First-principles data

When CuTe in #156 is calculated with r²SCAN+rVV10, the volume per atom is 23.3 Å³ per atom. Measurements on CuTe (Pmmn) find a volume of 21.37 Å³/atom (diffraction). We ran r2SCAN on Ca2Nb3Ge4 in #62 and found that its net magnetization is 0.00 μB/atom. We ran r²SCAN+rVV10 on TlInS2 in #19 and found that its modulus of rigidity is 12 GPa and its E-modulus is 31 GPa. When alpha-SrSiO3 in #15 is calculated with r2SCAN, the volume per atom is 14.9 Å³ per atom. Experimentally, it has a volume of 14.92 Å³/atom (293 K, diffraction).